Calculated properties

Mo₂Re₂S₅Te₃ (#6) | r2SCAN+D3(BJ) | lattice constant a 5.697 Å | lattice constant b 3.246 Å | lattice constant c 13.25 Å | density 7.511 g/cm³ | mean distance to the nearest neighbour 2.454 Å | β of the conventional cell 92.04 °
M-YTaO₄ (#15) | HSE06 | lattice constant a 6.966 Å | lattice constant b 10.96 Å | lattice constant c 5.049 Å | density 7.563 g/cm³ | mean distance to the nearest neighbour 1.957 Å | β of the conventional cell 130.5 ° [experiment: b = 10.922 Å (powder X-ray diffraction, on the paper's own axes); YTaO4 (phase not stated): density = 7.5 g/cm³ (Nb-activated phosphor)]
CsTe (#55) | PBEsol | lattice constant a 6.030 Å | lattice constant b 11.40 Å | lattice constant c 4.974 Å | density 5.062 g/cm³ | mean distance to the nearest neighbour 3.263 Å | mean distance from Cs to its 11 nearest neighbours 3.900 Å [experiment: a = 6.128 Å (powder, Rietveld refinement, on the paper's own axes)]
PdNb₂S₆ (#12), Te_S (site 2 of 3), 1 in 18 | r2SCAN+D3(BJ) | lattice constant a 12.05 Å | lattice constant b 3.295 Å | lattice constant c 10.18 Å | mean distance from the doped site to its 3 nearest neighbours 2.717 Å | change in volume per atom 3.586 %
Mg₃Ir₂PtIn₃ (#189) | r²SCAN | lattice constant a 7.600 Å | lattice constant c 3.182 Å
Ti₂Pt₂GeSi (#160) | HSE06 | lattice constant a 4.163 Å | lattice constant c 40.82 Å
LaFeCoB₂ (#119) | r²SCAN | lattice constant a 3.653 Å | lattice constant c 10.04 Å | density 6.826 g/cm³ | mean distance to the nearest neighbour 2.198 Å | shortest distance between two atoms 1.971 Å
HP3-SiS₂, Se_Si, 1 in 8 | r²SCAN | lattice constant a 5.623 Å | lattice constant c 8.756 Å | mean distance from the doped site to its 4 nearest neighbours 2.411 Å | change in volume per atom 3.194 %
ZrNi₂Si₂ (#139), Ag_Ni, 1 in 10 | r²SCAN | lattice constant a 3.771 Å | lattice constant c 9.764 Å | mean distance from the doped site to its 4 nearest neighbours 2.407 Å | change in volume per atom 2.399 %
CuInTe₂ (#122), Zr_In, 1 in 10 | HSE06 | lattice constant a 6.242 Å | lattice constant c 12.59 Å | mean distance from the doped site to its 4 nearest neighbours 2.815 Å | change in volume per atom 0.273 %
YNiGeSi (#63) | r²SCAN | lattice constant a 4.016 Å | lattice constant b 16.68 Å | lattice constant c 4.006 Å | density 6.148 g/cm³ | mean distance to the nearest neighbour 2.487 Å | shortest distance between two atoms 2.298 Å
BaYMnS₄ (#11), Cs_Ba, 1 in 4 | PBEsol | lattice constant a 6.421 Å | lattice constant b 6.156 Å | lattice constant c 8.605 Å | mean distance from the doped site to its 8 nearest neighbours 3.337 Å | change in volume per atom 1.901 %